Simulation summary

We ran DFT-r2SCAN on triclinic AgMnInTe3 in P1 and found that its electron band mass is 0.16 m₀.
We ran DFT-PBEsol on rhombohedral RaCaSe2 in R-3m and found that its V/N is 31.4 Å³/atom.
We ran Stillinger-Weber (force field) on wurtzite CdTe ((11-20)-plane biaxial strain: +3%, cell clamped out of plane) and found that its strain energy Es is 12.38 meV/atom and its mean in-plane normal stress in the tension-positive convention is 1.821 GPa.
When tetragonal Y2PtIn in P4/mmm is calculated with DFT-PBEsol, the C33 is 87.25 GPa, the C44 is 42.10 GPa, the ħω_p (directional average) is 4.182 eV, the ωp (basal plane) is 4.378 eV, the Drude plasma energy ħω_p along the c axis is 3.758 eV and the directionally averaged resistivity–mean free path product is 14.62 10⁻¹⁶ Ω m².
When tetragonal Sc3Pd2Zn in P4/mmm is calculated with DFT-HSE06, the formation enthalpy is -0.84 eV atom⁻¹.
When hexagonal AuLiIn2O4 in P-6m2 (at a pressure of 4 GPa) is calculated with HISS (remark: without LO-TO splitting), the highest-frequency Γ mode without LO–TO splitting is 943 1/cm.
We ran DFT (LDA) on CuAl7 in Fm-3m and found that its N(E) within ~0.2 eV of EF is 0.306 states/eV per atom.
When tetragonal YScNb2O8 in I-4 is calculated with DFT-r2SCAN, the static dielectric constant ε0 is 26.4.
When monoclinic Mg2Si2Bi3Sb in C2 is calculated with DFT-PBEsol, the Mg-site bond length averaged over the 4 nearest neighbours is 2.867 Å.
When trigonal HgB2C8N8 in P-3m1 is calculated with DFT (LDA), the V/N is 15.7 Å³/atom.
When PbGe3Si in Imm2 is calculated with DFT-PBEsol, the frequency of the lowest Γ-point optical mode (negative values denote imaginary frequencies) is 29.11 1/cm.
We ran PBEsol on HSE06 bands + SOC on monoclinic AlBN2 in Pc and found that its directionally averaged electron mobility at 300 K is 233.9 cm²/(V s), its electron mobility along the stress direction at 300 K is 306.1 cm²/(V s) and its mean transverse electron mobility (⊥ to the loading axis, 300 K) is 197.9 cm²/(V s).
When monoclinic CdTi2C in Cm is calculated with PET-OMat-S (machine-learned potential), the V/N is 15.2 Å³/atom.
When GeSi4 in I-4m2 (at 0.5 GPa) is calculated with DFT-r2SCAN, the V/N is 20.5 Å³/atom.
When InGaSb2 in P-4m2 is calculated with SOGGA, the V/N is 31.2 Å³/atom.
When ScGaAlN3 in I4mm (+1.6% uniaxial strain along [001], other dimensions held) is calculated with PBE0, the calculated energy gap is 2.76 eV.
We ran BEEF-vdW on CsCl-type AuMg and found that its N(E) within ~0.4 eV of EF is 0.287 states/eV per atom and its highest zone-center phonon frequency of the computed cell is 240.6 1/cm.
We ran HSE06+D3 on trigonal Cd2Al2Se5 in P-3m1 and found that its frequency of the lowest Γ-point optical mode (negative values denote imaginary frequencies) is 31.31 1/cm.
We ran HSE06+BSE on tetragonal ZrGeO4 in I4_1/a and found that its ground-state direct-exciton binding energy is 0.495 eV, its first bright exciton energy EX is 5.452 eV and its refractive index n at 589 nm with electron-hole interaction is 2.189.
When NiPd2Zn in Fm-3m (on the lattice of NiAu2Zn) is calculated with DFT-r2SCAN, the average nearest-neighbor distance ⟨dNN⟩ is 2.670 Å and the Pd-site bond length averaged over the 8 nearest neighbours is 2.670 Å.
We ran SG4 on triclinic ZnSbP in P1 and found that its V/N is 21.7 Å³/atom.
We ran DFT-PBEsol on cubic AlTe in Fm-3m (under uniaxial strain of +1.5% in the [001] direction, other dimensions fixed) (remark: without LO-TO splitting) and found that its highest-frequency Γ mode without LO–TO splitting is 155 1/cm.
When cubic Sr2ScRuO6 in Fm-3m (in the unit cell of Ba2ScRuO6) is calculated with WC, the N(E) within ~0.2 eV of EF is 0.290 states/eV per atom, the spin polarisation of the electronic states near the Fermi level is 28.78 % and the maximum atom-resolved spin moment is 1.612 μB. Measurements on unstrained Sr2ScRuO6 (P21/c) find an ordered moment of 1.97 μB (for Ru, 3 K, neutron powder diffraction).
We ran DFT-r2SCAN on ReO3-type WO3 (+6.75% shear deformation between [001] and [110]) and found that its frequency of the lowest Γ-point optical mode (negative values denote imaginary frequencies) is -324.2 1/cm.